Calculated properties

Task: estimate the PET-OMat-S (machine-learned potential) result for magnesium chromite (I41/amd, no. 141) (ε_biax = +2% in the (001) plane).
Answer: average volume per atom 11.1 Å³ per atom
In the lab, unstrained MgCr2O4 (I41/amd) shows a volume of 10.31 Å³/atom (diffraction).

Q: What does DFT (PBEsol) give for lithium gallium sulfide (P-3m1, no. 164) ((0001) biaxial strain, ε_∥ = +3%, ε_⊥ = 0)?
A: The mean nearest-neighbour (NN) spacing is 2.537 Å, the shortest center-to-vertex distance in the S coordination polyhedron is 2.494 Å and the distance from S to its farthest first-shell neighbor is 2.664 Å.

Task: estimate the r2SCAN meta-GGA result for gamma-LiV2O5 (remark: doubtful: two programs disagree under PBEsol).
Answer: maximum local spin moment 0.935 Bohr magnetons

Task: estimate the Tersoff (force field) result for Ge5Si (P-3m1, no. 164) ((0001) biaxial strain, ε_∥ = -3%, ε_⊥ = 0) (remark: without LO-TO splitting).
Answer: highest phonon wavenumber at q = 0 (without LO–TO splitting) 462 cm⁻¹

Task: estimate the MACE-MPA-0+D3(BJ) (machine-learned potential) result for CsNbWO6 (Imma).
Answer: average volume per atom 16.1 Å³ per atom

Task: estimate the MACE-MPA-0 (machine-learned potential) result for gallium(III) phosphide (F-43m, no. 216) (in the InP lattice).
Answer: polycrystalline P-wave velocity 4.121 km/s, polycrystalline shear wave velocity 2.963 km/s and Debye temperature from elastic wave velocities 319.1 K
Experimentally, unstrained GaP (sphalerite, F-43m) has a Debye temperature of 446 K.

Q: What does DFT (PBEsol) give for HfCo2 (Fd-3m, no. 227)?
A: The ΔH_f is -0.40 eV/atom.
Experiment gives it a formation enthalpy of -118 kJ/mol (by direct synthesis calorimetry).

Task: estimate the DFT (PBEsol) result for Y2InP3 (P-6m2, no. 187).
Answer: D(E) averaged from about 0.2 eV below to about 0.2 eV above E_F 0.208 states/eV per atom

Task: estimate the DFT (PBE) result for MnCoS (F-43m).
Answer: average volume per atom 13.5 Å³ per atom

Q: What does DFT (PBE) give for Er4NiGe (P4/mcc, no. 124)?
A: The average volume per atom is 24.2 Å³ per atom.

Task: estimate the PET-OMat-S (machine-learned potential) result for YMn3V3Ge6 (P6mm, no. 183).
Answer: single-crystal elastic constant C44 93.10 GPa, Poisson's ratio from the Hill-averaged bulk and shear moduli 0.210, polycrystalline P-wave velocity 6.099 km/s, polycrystalline shear wave velocity 3.696 km/s and Debye temperature from elastic wave velocities 492.7 K

Task: estimate the DFT (PBEsol) result for Zr2PtNiSn2 (R3m, no. 160).
Answer: cell length a 4.393 Å, c lattice constant 21.51 Å, density 9.335 g cm⁻³ and mean nearest-neighbour (NN) spacing 2.648 Å

Q: What does PBEsol+U give for NdMn2Si2 (I4/mmm, no. 139) (+2.25% uniaxial strain parallel to [110])?
A: The D(E) averaged from about 0.2 eV below to about 0.2 eV above E_F is 0.572 states/eV per atom, the spin polarization near the Fermi level is -13.16 % and the maximum local spin moment is 2.957 Bohr magnetons.
When unstrained NdMn2Si2 (I4/mmm) is measured, the ordered moment is 2.83 μB (for Nd, 1.6 K, neutron diffraction).

Task: estimate the PET-OMAD-S+D3(BJ) (machine-learned potential) result for Mo4SSe5Te2 (Pm, no. 6).
Answer: ΔH_f -0.62 eV/atom

Q: What does MACE-MPA-0 (machine-learned potential) give for t-zirconium oxide (+2.4% uniaxial strain parallel to [110])?
A: The average volume per atom is 11.9 Å³ per atom.
When unstrained ZrO2 (P42/nmc) is measured, the volume is 11.13 Å³/atom (diffraction).

Q: What does DFT (PBEsol) give for TiNiSi4 (R-3m, no. 166)?
A: The average volume per atom is 14.5 Å³ per atom.

Task: estimate the DFT (PBE) result for trigonal LaSc3B4O12.
Answer: average volume per atom 11.4 Å³ per atom
In experiments on LaSc3B4O12 (Cc), the volume is 11.10 Å³/atom (diffraction).

Q: What does GFN1-xTB (tight binding) give for Mo4SSe6Te (Pm, no. 6) (remark: doubtful: it relaxed to a cell whose proportions differ from the given one's by over 8%)?
A: The theoretical band gap is 0.86 eV.

Q: What does PBE+D3 give for defect chalcopyrite CdGa2Te4 (I-4)?
A: The average volume per atom is 32.5 Å³ per atom.
Experiment gives CdGa2Te4 (I-4) a volume of 31.32 Å³/atom (diffraction).

Q: What does DFT (PBEsol) give for ordered Sn0.4Si0.6 (Imm2, no. 44) (ε_biax = -1% in the (100) plane)?
A: The D(E) averaged from about 0.2 eV below to about 0.2 eV above E_F is 0.048 states/eV per atom, the total energy per atom referenced to zero strain is 2.254 meV per atom and the average in-plane stress (tensile positive) is -1.458 GPa.

Task: estimate the DFT (PBEsol) result for ZrNb5N6 (P-6m2, no. 187).
Answer: ΔH_f -1.44 eV/atom

Task: estimate the DFT (PBEsol) result for ordered AlP0.5As0.5 (P3m1, no. 156).
Answer: cell length a 3.934 Å, c lattice constant 6.462 Å, density 3.065 g cm⁻³, mean nearest-neighbour (NN) spacing 2.395 Å, shortest center-to-vertex distance in the As coordination polyhedron 2.432 Å and distance from As to its farthest first-shell neighbor 2.463 Å

Task: estimate the MACE-MPA-0 (machine-learned potential) result for Zr3GeO8 (Cmmm, no. 65) (remark: without LO-TO splitting).
Answer: highest phonon wavenumber at q = 0 (without LO–TO splitting) 737 cm⁻¹

Q: What does DFT (PBE) give for boron nitride (F-43m, no. 216) ((001) biaxial strain, ε_∥ = +2%, ε_⊥ = 0)?
A: The frequency of the lowest Γ-point optical mode (negative values denote imaginary frequencies) is 973.8 cm⁻¹, the ε_∞ (isotropic average) is 4.661, the n_∞ (orientational average) is 2.159 and the birefringence n_∥ − n_⊥ relative to the optic axis is -0.021.
Measurements on unstrained BN (hexagonal layered (hBN), P63/mmc) find a size of the birefringence of 0.9 (single crystal, at 250 nm, optically negative, imaging spectroscopic ellipsometry). Measurements on unstrained BN (zincblende, F-43m) find an electronic permittivity of 4.5 and a refractive index of 2.117 (visible range).